HSE06 predicts that Rb2TaNbO6 [Ima2] has a theoretical smallest valence-to-conduction band separation at the same k-point of 4.93 eV.
HSE06 predicts that As3BaCuSi2 [P2_1/m, monoclinic] has a theoretical smallest valence-to-conduction band separation at the same k-point of 1.44 eV.
HSE06 predicts that Sr3Mn4Hg2P6 [C2/m] has a theoretical smallest valence-to-conduction band separation at the same k-point of 1.27 eV and a theoretical band gap including spin-orbit coupling of 0.96 eV.
HSE06 gives ClNbS [R3m, rhombohedral] a theoretical smallest valence-to-conduction band separation at the same k-point of 1.64 eV.
HSE06 gives AuPSi [R3m, rhombohedral] a theoretical smallest valence-to-conduction band separation at the same k-point of 1.65 eV, a theoretical density of 6.95 g/cc and a ΔE vs. competing phases of -105 meV atom⁻¹.
HSE06 predicts that sulvanite-type Cu3NbS4 [P-43m, cubic] has a theoretical smallest valence-to-conduction band separation at the same k-point of 3.16 eV, a theoretical density of 3.97 g/cc and a ΔE vs. competing phases of -96 meV atom⁻¹.
r2SCAN gives BaS3Si [P6_3/mmc, hexagonal] a theoretical smallest valence-to-conduction band separation at the same k-point of 1.09 eV.
HSE06 gives BeCu2I4 [I-42m, tetragonal] a theoretical smallest valence-to-conduction band separation at the same k-point of 3.78 eV.
HSE06 predicts that GeS [Imm2] has a theoretical smallest valence-to-conduction band separation at the same k-point of 1.77 eV. Measurements on GeS (Pnma) find a smallest direct gap of 1.6 eV (single crystal, room-temperature absorption).
HSE06 gives InLiSiTe4 [I-4, tetragonal] a theoretical smallest valence-to-conduction band separation at the same k-point of 2.21 eV.
HSE06 predicts that Ag3BrCuI3 [R3m, rhombohedral] has a theoretical smallest valence-to-conduction band separation at the same k-point of 2.32 eV.
HSE06 gives GaLiO2 [I4_1/amd, tetragonal] a theoretical smallest valence-to-conduction band separation at the same k-point of 5.65 eV, a theoretical density of 5.22 g/cc and a ΔE vs. competing phases of 83 meV atom⁻¹. In experiments on GaLiO2 (Pna21), the band gap is 5.6 eV (powder, optical band gap). In experiments on GaLiO2 (phase not stated), the density is 4187 kg/m³, or 4.187 g/cm³ (single crystal, orthorhombic 2mm).
HSE06 predicts that NiPSc [F-43m, cubic] has a theoretical smallest valence-to-conduction band separation at the same k-point of 1.70 eV.
HSE06+D3 gives Hg2BrF3 [Cm] a theoretical smallest valence-to-conduction band separation at the same k-point of 2.92 eV, a theoretical density of 7.92 g/cc and a ΔE vs. competing phases of 49 meV atom⁻¹.
HSE06 gives rutile (O2Ti) a theoretical smallest valence-to-conduction band separation at the same k-point of 3.44 eV and a theoretical density of 4.29 g/cc. In experiments on it, the smallest direct gap is 3.2 eV (rutile) and the density is 4.25 g/cm³ (rutile).
HSE06 gives TlICl [I4/mmm] a theoretical smallest valence-to-conduction band separation at the same k-point of 2.60 eV.